crystal  space group  case  theory  remark  result  observed
InO$_4$Ta (001)  C2/m, No. 12  thickness t = 6.6 Å  HSEsol  -  theoretical VBM–CBM gap 3.58 eV  -
cubic FeGaMn$_2$ (110)  -  thickness t = 4.0 Å  PBEsol+SOC  -  surface energy 2.55 J/m²  -
CoFePd$_4$ (101)  P4/mmm, No. 123  thickness t = 10.5 Å  GAM  -  workfunction 4.37 eV  -
ScTe$_3$  Cmcm, No. 63  free-standing 2D crystal, layer number N = 1  r²SCAN  doubtful: it includes the strain energy of another functional's geometry  enthalpy of formation -0.79 eV/atom  -
Hf4AuSnN2  P-6m2  -  SevenNet-l3i5 (machine-learned potential)  without LO-TO splitting  ω$_{max}$(Γ) 438 cm⁻¹  -
PdS$_2$Y$_4$  Cmcm, No. 63  -  r²SCAN  -  mean density of states in a window of roughly ±0.4 eV centred on E$_F$ 0.584 states/eV per atom  -
AgAu$_2$C$_3$Ni$_9$  P$\bar{3}$m1, No. 164  -  GGA-PBEsol  -  density 10.86 g/cm3; average nearest-neighbor distance ⟨d$_{NN}$⟩ 2.048 Å; unit-cell edge length a 5.356 Å; length of lattice vector c 6.563 Å; average distance between Au and its 12 nearest neighbours 2.676 Å; average distance between Ag and its 12 nearest neighbours 2.684 Å  -
In$_2$S$_3$Sb$_2$Te$_3$  Pm, No. 6  free-standing 2D crystal, 2-layer  r²SCAN+D3(BJ)  -  average nearest-neighbor distance ⟨d$_{NN}$⟩ 2.712 Å; thickness between the outermost atoms 16.95 Å; average spacing between neighboring layers 9.760 Å  -
B1 SSr  -  -  GGA-PBEsol  -  average high-frequency dielectric constant 4.869; zero-frequency electronic refractive index (directional average) 2.207; double refraction (n$_e$ − n$_o$) 0.000  electronic permittivity 4.4 (rock-salt), refractive index 2.107 (at 589 nm, tabulated sodium D-line value)
AgGeP$_3$Si (010)  Cm, No. 8  thickness t = 3.8 Å  r²SCAN+SOC  -  E$_{vac}$ − E$_{CBM}$ 4.41 eV  -
Cl$_2$KTl  R3m, No. 160  -  BLYP  doubtful: it includes the strain energy of another functional's geometry  enthalpy of formation -1.58 eV/atom  -
Ag$_2$O$_6$PTa  C2/m, No. 12  -  r²SCAN  -  electron effective mass 0.57 mₑ  -
AlFe$_4$Hf$_4$In$_3$Ir$_2$Rh$_2$  Fmm2, No. 42  -  PET-OMat-S (machine-learned potential)  -  enthalpy of formation -0.48 eV/atom  -
Al$_8$Hf$_3$Sc  P3m1, No. 156  neutral Sc$_{\mathrm{Hf}}$ (next to 12 Al, 3 Hf and 1 Sc), 36-atom cell, chemical potentials of the pure elements  r²SCAN  -  formation energy 0.06 eV  -
InBiTe  Pnma  (010) surface, 6.7 Å film  vdW-DF3-opt2  -  IP 4.55 eV  -
Hf2Ti5N7  R-3m  O substituting for N (site 1 of 4), 14.3% O  GGA-PBEsol  -  mean density of states in a window of roughly ±0.4 eV centred on E$_F$ 0.388 states/eV per atom  -
WMo5C3  Cm  -  HSE12s  -  mean density of states in a window of roughly ±0.4 eV centred on E$_F$ 0.436 states/eV per atom  -
In$_3$P$_2$Sb  P3m1, No. 156  neutral P$_{\mathrm{Sb}}$ (site 1 of 2), 48-atom cell, chemical potentials of the pure elements  rev-vdW-DF2  doubtful: it includes the strain energy of another functional's geometry  formation energy -0.52 eV  -
Ge$_2$Ti  -  (0001)-oriented slab, approx. thickness 11 Å, Ta instead of the outermost Ti  HSE12s  -  theoretical VBM–CBM gap 0.00 eV  -
Mg2Zn3Te5  I-4m2  (100) surface, 8.8 Å film  r²SCAN  -  surface energy 0.33 J/m²  -
Ag$_2$Ta$_3$  Fmmm, No. 69  -  GGA-PBEsol  doubtful: it relaxed to a cell whose proportions differ from the given one's by over 8%  c$_{33}$ 249.8 GPa; c$_{44}$ 88.50 GPa; Poisson's ratio from the Hill-averaged bulk and shear moduli 0.323; longitudinal wave velocity of the polycrystalline aggregate 4.349 km s⁻¹; transverse acoustic velocity v$_T$ in polycrystalline form 2.223 km s⁻¹; Θ$_D$ (elastic) 287.5 K  -
In$_5$Sc$_4$Ti (110)  P4/mmm, No. 123  thickness t = 4.4 Å  HISS  -  mean density of states in a window of roughly ±0.2 eV centred on E$_F$ 0.245 states/eV per atom; spin polarization around the Fermi energy 26.26 %; maximum local spin moment 1.476 μB  -
MAX-phase CGaNb$_2$  -  As$_{\mathrm{Ga}}$, 1 out of 8  GGA-PBEsol  -  mean density of states in a window of roughly ±0.4 eV centred on E$_F$ 0.427 states/eV per atom  -
GeNi$_2$V (010)  P2$_1$/m, No. 11  thickness t = 3.8 Å  HSE  -  mean density of states in a window of roughly ±0.2 eV centred on E$_F$ 0.649 states/eV per atom  -